Computed values

Cd₂HgZn₃Te₆ (P31m, no. 157); MACE-MPA-0 (machine-learned potential); transverse acoustic velocity v_T in polycrystalline form 1.646 km s⁻¹; θ_D from the mean sound velocity 170.8 K
(001) La₂PtPd₂ surface (Immm, no. 71), 12.1 Å thick; HSEsol (remark: doubtful: it includes the strain energy of another functional's geometry); surface formation energy 1.53 J/m2
SrSbAsO₆ (P312, no. 149), neutral oxygen interstitial (Oᵢ), 27-atom supercell, referenced to the pure elements; DFT (r2SCAN); E_form 1.55 eV
W3VS5Se3 (Pm), neutral W-on-Se antisite (site 3 of 3), 24-atom cell; r2SCAN+rVV10+SOC; average DOS within approximately ±0.4 eV of the Fermi level 0.078 states/eV per atom
Au₅Ag, thin film exposing the (10-10) face, t_film ≈ 9 Å, surface ∥ parent {11-20}_hex, Mg replacing the outermost Au; hybrid DFT (HSE06); computed bandgap 0.00 eV
Fr₃LuF₆ (I4/m, no. 87), neutral francium vacancy (V_Fr) (6-fold site), supercell of 30 atoms; DFT-PBEsol; mean outward relaxation of the nearest neighbours around the defect -0.037 Å; greatest distance moved by any host atom 0.249 Å
SiO₂ (P6₃22, no. 182), bromine on the oxygen site (Br_O) (site 1 of 2), substituted fraction x = 1/24; hybrid DFT (HSE06); average distance from the impurity site to the 2 nearest atoms 2.438 Å; volumetric strain based on volume per atom 2.111 %
SrYBS$_{4}$ (P2$_{1}$/m), zinc dopant on a boron site, 1 in 4; hybrid DFT (HSE06); computed largest energy gap near the Fermi level 2.220 eV; computed ε(lowest unoccupied) − ε(highest occupied) 0.000 eV
(001) BaAg₂HfSe₄ surface (I222, no. 23), 12.7 Å thick; rMS-RPBEl; VBM depth below vacuum 4.91 eV
(001) Ti₅TaRu₆ surface (Immm, no. 71), 19.5 Å thick; HISS (remark: doubtful: it includes the strain energy of another functional's geometry); surface formation energy 3.06 J/m2
GeBi₄STe₆ (P-3m1, no. 164); hybrid DFT (HSE06); computed largest energy gap near the Fermi level 0.777 eV; computed ε(lowest unoccupied) − ε(highest occupied) 0.777 eV
Ti₇Nb₃Ga₃Sb₃ (P-62m, no. 189); PBEsol+DMFT; largest screened d-shell local moment in the paramagnetic phase 0.266 μB; instantaneous d-shell moment (maximum over sites) 1.778 μB
PtZn₃ (Pm-3m, no. 221), neutral zinc on the platinum site (Zn_Pt), in the platinum-rich limit, using a cell of 32 atoms; DFT-PBEsol (remark: doubtful); E_form 2.03 eV
(100) B₅As₃Sb₂ surface (C2, no. 5), 11.7 Å thick; DFT-PBEsol; surface formation energy 1.66 J/m2
rock-salt HfN (Fm-3m, no. 225); DFT-PBEsol; lattice constant a 4.502 Å; ρ 14.01 g/cc; mean nearest-neighbour distance 2.251 Å; average bond length from Hf to its 6 closest atoms 2.251 Å; vs observed: a = 4.525 Å, density = 13.8 g/cm³ (cubic, 298 K)
Hf4ZrS8Te2 (P3m1), neutral S vacancy (site 4 of 8), 45-atom cell, from the pure elements; PET-OMAD-S (machine-learned potential) (remark: doubtful: it includes the strain energy of another functional's geometry); E_form 3.39 eV
InGeO₃ (P-31m, no. 162), aluminum on the germanium site (Al_Ge), substituted fraction x = 1/6; DFT-PBEsol; net magnetic moment of the simulation cell (spin only) 0.926 μB; highest spin moment of any atom 0.174 μB
(111) Sc₂Ir₆B surface (Fm-3m, no. 225), 13.8 Å thick; PET-OMAD-S (machine-learned potential); surface formation energy 2.39 J/m2
Au₄Ag₅InSn₂ (P3m1, no. 156); DFT (r2SCAN); average DOS within approximately ±0.4 eV of the Fermi level 0.295 states/eV per atom
Ta₅Ti₃C₈ (C2/m, no. 12), neutral carbon vacancy (V_C) (site 3 of 3), supercell of 32 atoms; hybrid DFT (HSE06); average DOS within approximately ±0.4 eV of the Fermi level 0.241 states/eV per atom
SrHfP₂O₈ (C2/m, no. 12); hybrid DFT (HSE06); lattice constant a 8.405 Å; lattice constant b 5.315 Å; unit-cell edge length c 7.567 Å
Rh₂ZnSn₄ (R-3m, no. 166), neutral tin on the zinc site (Sn_Zn), supercell of 28 atoms; DFT-PBEsol; average DOS within approximately ±0.4 eV of the Fermi level 0.421 states/eV per atom
SrAu2SnSe4 (I222); DFT (r2SCAN); mean atomic volume 28.8 Å³/atom
In3PAs2 (Pm), Fe substituting for In (site 3 of 6), 8.33% Fe; r2SCAN0; computed largest energy gap near the Fermi level 1.522 eV; computed ε(lowest unoccupied) − ε(highest occupied) 1.522 eV; net magnetic moment of the simulation cell (spin only) 5 μB; highest spin moment of any atom 3.951 μB; vs observed: undoped In3PAs2 (alloy, F-43m): band gap = 0.7 eV (0 K, transmission edge and photoluminescence)
(100) Ba₂SrCl₆ surface (Immm, no. 71), 10.1 Å thick; DFT-PBEsol; computed bandgap 4.83 eV
Ti₃Cr₃CN₅ (P3m1, no. 156); DFT (r2SCAN) (remark: not the ground state); lattice constant a 2.988 Å; unit-cell edge length c 14.52 Å
(010) Ag₃MnF₇ surface (Cm, no. 8), 3.5 Å thick; HSE03; computed bandgap 2.88 eV
Mg5Zn4 (I4/mmm); r2SCAN+D3(BJ)-ATM; average DOS within approximately ±0.2 eV of the Fermi level 0.327 states/eV per atom
InAl₂P₂Sb (I-4m2, no. 119); GW (G0W0@r2SCAN); computed E_g (direct) 1.674 eV
Pd₂CoNiSb₈ (P-1, no. 2); MACE-MPA-0 (machine-learned potential); bulk modulus 86 GPa
ScAu₃O₆ (P-1, no. 2), lead on the gold site (Pb_Au) (site 2 of 3), doped with 11.1% lead; DFT-PBEsol; computed largest energy gap near the Fermi level 0.477 eV; computed ε(lowest unoccupied) − ε(highest occupied) 0.000 eV
HfZr₂ZnO (Cmc2₁, no. 36); DFT (r2SCAN); mean atomic volume 16.7 Å³/atom